Calculated properties

We ran r²SCAN on Ca2PbCl6 in P-6 and found that its calculated least direct gap is 4.26 eV.
We ran r²SCAN on SrLaF4 in P4/mmm and found that its density is 5.08 g/cm³, its energy above competing phases is 120 meV/atom, its cohesive energy is 5.54 eV/atom and its states at Fermi level is 0.10 per eV per atom.
We ran r2SCAN+rVV10 on SrCa2Br6 in Pbcn and found that its formation energy is -2.3 eV/atom.
When Sr2Lu6O11 in C2/m is calculated with HSE, the calculated least direct gap is 4.86 eV.
We ran r2SCAN+U on Pb(VO)2(PO4)2 in P21/c (remark: the magnetic order is undecided) and found that its magnetic moment is 0.1 μB/atom.
We ran GGA-PBE on TmRhSn in P-62m and found that its formation energy is -0.9 eV/atom.
We ran GGA-PBE on NdRu2Ga2B in P4/mmm and found that its density is 8.40 g/cm³, its energy above competing phases is -88 meV/atom and its states at Fermi level is 0.33 per eV per atom.
When B2O3 (phase not stated) is measured, the formation enthalpy is -1273.5 kJ/mol (298.15 K). We ran HSE on B2O3 in Cc and found that its formation energy is -2.5 eV/atom.
We ran r2SCAN+U on Li2FeO3 in C2/c and found that its volume is 9 Å³/atom.
When MnUO4 in Cmmm is calculated with r2SCAN+U, the magnetic moment is 0.8 μB/atom.
We ran r2SCAN+U on Na2BaNiO4 in I-42m and found that its density is 4.39 g/cm³ and its energy above competing phases is 100 meV/atom.
When Cs2NiSb2 in P3121 is calculated with r²SCAN, the volume is 48 Å³/atom.
Measurements on SbAsO4 (P21/m) find a volume of 14.65 Å³/atom (diffraction). We ran r²SCAN on SbAsO4 in P21/m and found that its volume is 15 Å³/atom.
We ran r²SCAN on Sr2Pd2Cd in Immm and found that its density is 6.54 g/cm³, its energy above competing phases is -12 meV/atom, its cohesive energy is 3.18 eV/atom and its states at Fermi level is 0.45 per eV per atom.
When Th(AsO4)Cl in C2/m is calculated with r²SCAN, the density is 5.60 g/cm³, the energy above competing phases is -57 meV/atom and the cohesive energy is 5.60 eV/atom.
When Cs3BiF6 in Fm-3m is calculated with GGA-PBE, the magnetic moment is 0.0 μB/atom.